First-principles data

Cd5ZnSeS3Te2 in Cm / r²SCAN / calculated min. direct gap: 0.911 eV
ordered ZnSe0.5Te0.5 in P3m1 / HISS+SOC / calculated min. direct gap: 1.512 eV / hole effective mass (harmonic mean over directions): 0.284 m_e; vs experiment: ZnSe0.5Te0.5 (alloy, F-43m): band gap 2.3 eV
In6P3SbAs2 in Cm / HSE / calculated min. direct gap: 0.445 eV / hole effective mass (harmonic mean over directions): 0.125 m_e
Ga3AlP3Sb in Amm2 / r2SCAN0 (remark: doubtful: differences from other cells or methods may come from unequal k-meshes, smearings or other settings) / calculated min. direct gap: 1.955 eV
Ag2HgBr2I2 in P1 / GGA-PBEsol / calculated min. direct gap: 1.066 eV
MoSnS4 in I-4 / B1WC (remark: doubtful) / calculated min. direct gap: 0.706 eV
cadmium metastannate in P2_1/m, -1.5% strain applied along the [010] axis / HSE12 / calculated min. direct gap: 2.914 eV; vs experiment: unstrained CdSnO3 (Pnma): band gap 3.0 eV (powder)
Rb2SnTeO6 in R3 / r2SCAN+D3(BJ) / calculated min. direct gap: 3.323 eV
LiZrRuSb in F-43m / DD-r2SCANH / calculated min. direct gap: 2.384 eV
copper germanium sulphide in Imm2, -1.5% strain applied along the [010] axis / HSE (remark: doubtful) / calculated min. direct gap: 0.750 eV; vs experiment: unstrained Cu2GeS3 (Cc): band gap 1.65 eV (powder, 295 K, quantum-efficiency edge)
Cd2Sc3InO8 in R-3m, -2.4% biaxial strain in the (0001) plane / revM11 / calculated min. direct gap: 9.765 eV
Ca2MgN2 in C2/m / HSE / calculated min. direct gap: 1.172 eV
Ag2CdSiS4 in Pmn2_1 / B1WC / calculated min. direct gap: 2.130 eV; vs experiment: band gap 2.56 eV (powder, diffuse reflectance)
rhombohedral silver fulminate (AgNCO), pressure: 12 GPa / PBE0 / calculated min. direct gap: 5.026 eV
Si3GeTe4I4 in P1, -2.25% biaxial strain in the (010) plane, other dimensions held / vdW-DF-cx / calculated min. direct gap: 0.624 eV
Sn3S4Se2 in C2/m, ε = -4.5% along [010], all other strain components zero / HSE06+D3(BJ) / calculated min. direct gap: 1.843 eV / E_strained − E_unstrained: 21.90 meV per atom / σ (uniaxial, tension positive): -7.209 GPa
Sc2Se2Te in Immm, biaxial ε∥ = +1.5%, (100) plane / r²SCAN / calculated min. direct gap: 1.504 eV
KGaBr3 in C2/m, on the lattice of RbGaBr3 / DD-r2SCANH / calculated min. direct gap: 5.836 eV
baria in P4_2/mnm / B3LYP / calculated min. direct gap: 3.506 eV; vs experiment: BaO (NaCl type, Fm-3m): smallest direct gap 3.98 eV (single crystal, 2 K, direct gap at X point)
In2GaAlSb4 in P3m1 / HSE (remark: doubtful) / calculated min. direct gap: 0.253 eV
Zn2SSe in I-42d, +1% biaxial strain in the (110) plane / BLYP / calculated min. direct gap: 1.367 eV
As2OSeS in P1, biaxial ε∥ = -0.8%, (010) plane / rVV10 / calculated min. direct gap: 0.617 eV
ordered Mg0.5Hg0.5S in P3m1 / r²SCAN / calculated min. direct gap: 0.941 eV
KGaSiS4 in I-4 / DFT-LDA / calculated min. direct gap: 3.141 eV
Ti2PtS3Se3 in P3m1 / HISS / calculated min. direct gap: 1.000 eV
ZnAlGaSe3Te in P1 / GGA-PBEsol / calculated min. direct gap: 1.571 eV
Mg8SeSTe6 in Pm, +2% strain applied along the [010] axis / r²SCAN / calculated min. direct gap: 3.045 eV
AgNb3O8 in C2/c / HISS / calculated min. direct gap: 4.120 eV / hole effective mass (harmonic mean over directions): 1.701 m_e
bismuthinite (bismuth sulphide), biaxial ε∥ = +1.5%, (100) plane / PBEsol+D3 / calculated min. direct gap: 1.321 eV; vs experiment: Bi2S3 (Pnma): smallest direct gap 1.7 eV (electrodeposited film)
Hf2SnPtS8 in P3m1 / HSEsol / calculated min. direct gap: 2.197 eV
LiSe in P-1 / WC / calculated min. direct gap: 1.001 eV
ScGaAl2N4 in Pmm2 / DSH / calculated min. direct gap: 4.398 eV